Simulation summary

compound; space group; lab value; method; computed VBM–CBM gap [eV]
beta-SnSe; Cmcm; SnSe (orthorhombic (GeS-type, Pnma)): band gap 0.99 eV (single crystal, 20 K, x-polarised optical absorption); r²SCAN+rVV10; 0.4